DFT results

DFT-PBEsol gives CsBrF2 (space group R-3m) a hole effective mass mh* harmonically averaged over directions of 2.371 m_e, a G_Hill of 7.59 GPa, a VRH Young's modulus of 19.89 GPa, a c11 of 22.30 GPa and a c12 of 11.51 GPa.
OFR2 predicts that trigonal IrOsSe₆Sr (space group No. 149) has an enthalpy of formation of -0.46 eV atom⁻¹.
r2SCAN+rVV10 gives 1T-tungsten disulfide a cell volume per atom of 18.1 A^3/atom. As measured, WS2 (R3m) has a volume of 17.74 Å³/atom (diffraction).
DFT-PBEsol predicts that inverse Heusler CoMn₂Si has an electronic density of states near the Fermi level (within about 0.2 eV) of 0.768 states/eV per atom, an average electron speed at the Fermi level of 1.391 10⁵ m/s, a spin polarization near EF of 97.53 % and a maximum atom-resolved spin moment of 2.478 μB.
DFT-r2SCAN gives monoclinic AsB₄N₂P (space group No. 6) (at 4.5 GPa) (remark: without LO-TO splitting) an ω_max(Γ) of 1025 1/cm.
HSEsol gives rhombohedral Li₄RaSb₂ (space group No. 166) a computed bandgap of 0.96 eV.
DFT (LDA) predicts that orthorhombic Pb₂Y (space group No. 63) (under biaxial strain of +1.5% in the (100) plane) (remark: doubtful) has an electronic density of states near the Fermi level (within about 0.2 eV) of 0.483 states/eV per atom.
DFT-HSE06 predicts that tetragonal CuIrMg₄ (space group No. 97) (at 2.5 GPa) has a cell volume per atom of 17.6 A^3/atom.
HSE06+D3(BJ) predicts that monoclinic Mg₆S₅Te (space group No. 8) has an effective mass of electrons of 0.26 m_e.
DFT-r2SCAN predicts that tetragonal N₃Ti₂Y (space group No. 139) (at 4.5 GPa) has a softest optical mode frequency at q = 0 (negative if unstable) of 195.4 1/cm.
PBEsol+D3 gives cubic BiCsKRb (space group No. 216) a computed lowest direct bandgap of 0.584 eV.
DFT-r2SCAN predicts that tetragonal Ni₂Si₂Ta (space group No. 139) has an electronic density of states near the Fermi level (within about 0.2 eV) of 0.459 states/eV per atom.
HSE12s gives tetragonal ordered In₀.₂₅Ga₀.₇₅Sb (space group No. 115) a computed bandgap of 0.62 eV. Experiment gives In0.25Ga0.75Sb (alloy, F-43m) a band gap of 0.5 eV (polycrystal, 300 K, electrical and optical).
DFT-r2SCAN predicts that trigonal Al₃Ga₃P₂Sb₄ (space group No. 156) (uniaxial [112̄0] strain of +0.75%) has an average transverse strain of -0.196 %.
MACE-MPA-0 (machine-learned potential) predicts that cubic AgMgPtZn (space group No. 216) has a softest optical mode frequency at q = 0 (negative if unstable) of 86.90 1/cm.
HISS+SOC gives Sr2YAlAg2Se6 (space group Cm) a computed bandgap of 1.72 eV.
DFT-PBEsol predicts that BaCaCdP2 (space group Cmc21) has a softest optical mode frequency at q = 0 (negative if unstable) of 65.85 1/cm.
EAM (force field) predicts that L12 PdPt₃ (remark: without LO-TO splitting) has an ω_max(Γ) of 182 1/cm.
DFT (LDA) predicts that monoclinic Ca₂PdZn₂ (space group No. 12) has a computed bandgap of 0.00 eV.
DFT-r2SCAN predicts that hexagonal AsCuY (space group No. 187) has an enthalpy of formation of -1.04 eV atom⁻¹.
DFT-PBEsol predicts that orthorhombic Hg₂InKSe₄ (space group No. 23) has a cell volume per atom of 30.1 A^3/atom.
DFT-PBEsol predicts that monoclinic BiLaNa₂Se₄ (space group No. 10) has a bulk modulus B of 36 GPa.
DFT-PBEsol predicts that rhombohedral CrF₆Pb (space group No. 148) (remark: without LO-TO splitting) has an ω_max(Γ) of 580 1/cm.
GW (G₀W₀@HSE06) predicts that SiC (space group P3m1) (+3% biaxial strain in the (11-20) plane, other dimensions held) has a computed bandgap of 2.78 eV. In the lab, unstrained SiC (2H) shows a band gap of 3.33 eV (low temperature).